Computed values

| compound | symmetry | expt. | theory | phonon-limited resistivity at 300 K [μΩ cm] |
|---|---|---|---|---|
| Ti2MnRh2CuGa2 | P-4m2 | - | r2SCAN | 25.0 |
| hP12-WB2 | - | resistivity 23.49 μΩ cm (polycrystal, 295 K, four-point probe) | r2SCAN | 11.0 |
| NdAg2Si2 | I4/mmm | - | r2SCAN | 13.0 |
| CuSe2 | Pa-3 | - | r2SCAN | 55.0 |
| HfCo2Si2 | I4/mmm | - | PBEsol with spin–orbit coupling | 13.0 |
| RuO3 | P6322 | - | r2SCAN | 39.0 |
| YNiIn2 | Cmcm | - | r2SCAN | 23.0 |
| ErZn12 | I4/mmm | - | r2SCAN | 10.0 |
| CaNi2As2 | I4/mmm | - | r2SCAN | 25.0 |
| Ir | P63/mmc | Ir (Fm-3m): resistivity 5.3 μΩ cm (293 K) | PBEsol with spin–orbit coupling | 9.4 |
| CaMg2Au | Cmcm | - | r2SCAN | 13.0 |
| Sr4RhZn3 | Pmm2 | - | r2SCAN | 43.0 |
| Cr3Si-type Mo3Os | - | - | r2SCAN | 65.0 |
| TiW3 | P4/mmm | - | r2SCAN | 9.5 |
| Y3NiPt2Zn3 | P-62m | - | PBEsol with spin–orbit coupling | 53.0 |
| L12 MgAg3 | Pm-3m | - | r2SCAN | 3.0 |
| Y2Ir2Cu | Immm | - | r2SCAN | 34.0 |